orthorhombic chromium sulfide bromide (No. 59), 2D slab, 2 layers by PW91+U => maximum spin magnetic moment on a single atom 2.989 Bohr magnetons
wurtzite AlN (P63mc), C substituting for N, 1 in 18 by PBE+D4 => maximum spin magnetic moment on a single atom 0.280 Bohr magnetons
trigonal gadolinium oxyselenide (No. 164) by DFT-r2SCAN => maximum spin magnetic moment on a single atom 6.854 Bohr magnetons
antifluorite potassium oxide (No. 225), N dopant on an O site (NO), 1 in 8 by DFT-r2SCAN (remark: doubtful) => maximum spin magnetic moment on a single atom 0.643 Bohr magnetons
half-Heusler GdPtBi by DFT-PBEsol => maximum spin magnetic moment on a single atom 7.060 Bohr magnetons [experiment: ordered moment = 7.6 μB (half-Heusler (MgAgAs type), for Gd, 0 K, neutron powder diffraction)]
TiSiC2 (R3m), B substituting for C (next to 1 Si and 3 Ti), 1 in 14 by DFT-PBE => maximum spin magnetic moment on a single atom 0.427 Bohr magnetons
tetragonal lithium scandium cobalt hydride (LiScCoH5) (No. 129), Hf dopant on a Sc site (HfSc), 1 in 4 by DFT-r2SCAN => maximum spin magnetic moment on a single atom 0.234 Bohr magnetons
triclinic BaFe2P2O8 (No. 2), (100) surface, 12.1 Å film by vdW-DF-C09 => maximum spin magnetic moment on a single atom 3.599 Bohr magnetons
CsCl-type CoFe by DFT-PBE => maximum spin magnetic moment on a single atom 2.784 Bohr magnetons [experiment: ordered moment = 2.9 μB (for Fe)]
AuBe5-type ZrNi5 (F-43m) by DFT-r2SCAN => maximum spin magnetic moment on a single atom 0.670 Bohr magnetons
orthorhombic CrGaS2Br2 (No. 25), 2D slab, 1 layer by DFT-HSE06 => maximum spin magnetic moment on a single atom 3.068 Bohr magnetons
orthorhombic InCr3O4Cl4 (No. 25) by r²SCANh => maximum spin magnetic moment on a single atom 2.513 Bohr magnetons
trigonal rubidium iridium fluoride (Rb2IrF6) (No. 164) by DFT-r2SCAN => maximum spin magnetic moment on a single atom 0.533 Bohr magnetons
hexagonal cesium rubidium nickel chloride (CsRbNi2Cl6) (No. 187) by DFT-PBEsol => maximum spin magnetic moment on a single atom 1.429 Bohr magnetons
ZrTi3O8 (Cm), neutral Zr vacancy, 48-atom cell by DFT-PBE => maximum spin magnetic moment on a single atom 0.447 Bohr magnetons
trigonal In3GaSe3S (No. 156), neutral Ga vacancy (VGa), 32-atom cell by PBE+D4 => maximum spin magnetic moment on a single atom 0.078 Bohr magnetons
MnO (R-3m) by PW91 => maximum spin magnetic moment on a single atom 4.268 Bohr magnetons [experiment: ordered moment = 4.7 μB (NaCl type, rhombohedrally distorted, for Mn)]
tetragonal lithium manganese arsenate (No. 82), (100) surface, 7.5 Å film by DFT-PBE => maximum spin magnetic moment on a single atom 4.418 Bohr magnetons
CuCrSnS4 (Imma) by DFT-PBEsol => maximum spin magnetic moment on a single atom 2.508 Bohr magnetons
tetragonal barium manganese phosphide (BaMn2P2) (No. 139) by DFT-HSE06 => maximum spin magnetic moment on a single atom 2.386 Bohr magnetons [experiment: BaMn2P2 (ThCr2Si2-type tetragonal, I4/mmm): ordered moment = 4.2 μB (powder, for Mn, neutron diffraction)]
CrSiTe3 (R-3), sheet, 1 layer by DFT (LDA) => maximum spin magnetic moment on a single atom 2.828 Bohr magnetons
rhombohedral intermetallic Fe4Co (No. 166) by DFT-PBE => maximum spin magnetic moment on a single atom 2.585 Bohr magnetons
rhombohedral chromium iron cobalt oxide (Cr2FeCoO6) (No. 146) by PBEsol+U => maximum spin magnetic moment on a single atom 4.314 Bohr magnetons
GaTe, neutral Ga-on-Te antisite in a sheet, 36-atom cell by DFT-r2SCAN => maximum spin magnetic moment on a single atom 0.118 Bohr magnetons
trigonal lithium manganese oxide (Li2MnO2) (No. 164), (0001) surface, 10.5 Å film by DFT-PBEsol => maximum spin magnetic moment on a single atom 4.405 Bohr magnetons
monoclinic manganese selenide (No. 12), under +2% of biaxial strain in the (11-20) plane by DFT-HSE06 => maximum spin magnetic moment on a single atom 4.421 Bohr magnetons
MnNbO4 (Cmmm) by DFT-PBE => maximum spin magnetic moment on a single atom 3.412 Bohr magnetons
tetragonal LaCeO2Te (No. 107), (100) surface, 4.1 Å film by DFT-HSE06 => maximum spin magnetic moment on a single atom 0.984 Bohr magnetons
orthorhombic vanadium tin oxide (VSn3O8) (No. 71) by AM05 => maximum spin magnetic moment on a single atom 0.925 Bohr magnetons, ΔE_mix vs. P42/mnm VO2 and P42/mnm SnO2 48.09 meV atom⁻¹
gallium antimonide, neutral Sb-on-Ga antisite defect (SbGa), 32-atom cell by PBE0 => maximum spin magnetic moment on a single atom 0.000 Bohr magnetons
hexagonal Tl2VCS (No. 187), (11-20) surface, 3.5 Å film by DFT-r2SCAN => maximum spin magnetic moment on a single atom 0.990 Bohr magnetons
2H-barium manganite (No. 194) by DFT-r2SCAN (remark: not the ground state) => maximum spin magnetic moment on a single atom 2.800 Bohr magnetons [experiment: ordered moment = 1.31 μB (for Mn, 1.7 K, neutron powder diffraction)]